Mo3 Te8 Ti1 in Pm, isolated sheet, 1 monolayer by PBE+D3(BJ) -> DOS near EF (about ±0.2 eV) 0.431 states/eV per atom
Al1 C2 W3 in P63/mmc, Cr(W) defect (3-fold site), with 16.7% chromium by DFT-PBEsol -> cell length a 3.004 Å, unit-cell edge length c 18.38 Å, average nearest-neighbor distance at the 3-coordinate dopant site 1.911 Å, volumetric strain based on volume per atom -2.841 %
calcium chloride (CaCl2) in Fm-3m, (311) surface, 10.0-Å-thick slab by DFT-PBEsol -> surface energy σ 0.26 J m⁻²
Ag2 In3 in P-3m1 by AM05 -> theoretical energy band gap 0.00 eV
WMoS4 in C2/m, sheet, 4 layers by PBE+D3(BJ) -> mean nearest-neighbor separation 2.403 Å, out-of-plane distance between the outermost atoms 21.45 Å, average interlayer spacing 6.103 Å
hexagonal perovskite rubidium nickel chloride, neutral Va(Rb) defect, 30-atom supercell, referenced to the pure elements by DFT-PBEsol (remark: doubtful: it includes the strain energy of another functional's geometry) -> E_f 4.47 eV
ZnS2 in Pa-3, (001) surface, 9.0 Å film by PW91 -> E_vac − E_VBM 5.18 eV
HfNb3Ti2C6 in C2/m, (100) surface, 6.6 Å film by DFT-PBEsol -> DOS near EF (about ±0.2 eV) 0.248 states/eV per atom
Pt1 Si1 Ti1 in F-43m, (110) surface, 10.4-Å-thick slab by HSEsol -> theoretical energy band gap 0.54 eV
aluminum arsenide (AlAs), (110) surface, 4.1-Å-thick slab by DFT-PBE -> EA 3.68 eV [experimental value: AlAs (F-43m): electron affinity 3.5 eV (approximate value)]
As1 Nb3 P2 in Imm2, (010) surface, 15.2-Å-thick slab by DFT-PBE -> work function 4.62 eV
Bi1 In1 Se3, isolated sheet, -0.8% in-plane biaxial strain by DFT-PBE (remark: doubtful) -> E_vac − E_VBM 6.09 eV
CrPb2O5 in C2/m, neutral H interstitial, 32-atom cell by DFT (r2SCAN) (remark: doubtful) -> largest single-site spin moment (m_max) 0.703 μB
Hf1 Pt1 Si2 in Pmc21, (010) surface, 20.4-Å-thick slab by DFT-PBE (remark: doubtful: it includes the strain energy of another functional's geometry) -> surface energy σ 2.40 J m⁻²
C1 Li1 in Immm, neutral Va(Li) defect, 32-atom simulation cell, -1.2% equibiaxial strain parallel to (001) by DFT-PBE -> total spin magnetic moment of the cell 0.982 μB, largest single-site spin moment (m_max) 0.059 μB
Al2 S1 Se1 in P-6m2, P(Se) defect, with 12.5% phosphorus by r2SCAN+D3(BJ) -> largest single-site spin moment (m_max) 0.166 μB
L12 Fe3Pd, (111) surface, 8.6-Å-thick slab by WC -> DOS near EF (about ±0.2 eV) 1.220 states/eV per atom, degree of spin polarisation around EF -77.38 %, largest single-site spin moment (m_max) 2.873 μB
Cu1 In1 O8 W2 in C2/c by DFT-PBEsol -> mean atomic volume 11.5 Å³ per atom [experimental value: volume 11.68 Å³/atom (diffraction)]
antipolar orthorhombic hafnium oxide, (001) surface, 5.0-Å-thick slab by DFT-PBE -> EA 4.05 eV [experimental value: HfO2 (phase not stated): electron affinity 2.5 eV]
Mo2 S1 Se3 in P3m1, In(Mo) defect (next to 6 Se), -0.75% equibiaxial strain parallel to (0001), In doping level 12.5% by vdW-DF-C09 -> theoretical largest spacing between adjacent energy levels near the Fermi level 0.218 eV, theoretical HOMO-LUMO gap 0.000 eV
Ba2 La1 O6 Ru1 in R-3, Hf(La) defect, 1 in every 4 substituted by DFT-PBE (remark: doubtful) -> ΔE_sub -0.98 eV
hafnium disulfide (HfS2), I(S) defect in a sheet, 1 in every 24 substituted by DFT-PBE -> theoretical largest spacing between adjacent energy levels near the Fermi level 1.395 eV, theoretical HOMO-LUMO gap 0.000 eV
Al2 Ga1 In2 Sb5 in Imm2 by DFT-PBE -> softest optical mode frequency at q = 0 (negative if unstable) 39.39 cm⁻¹
Cd2 Mg1 O3 in Cm by SevenNet-0 (machine-learned potential) -> heat of formation -1.55 eV/atom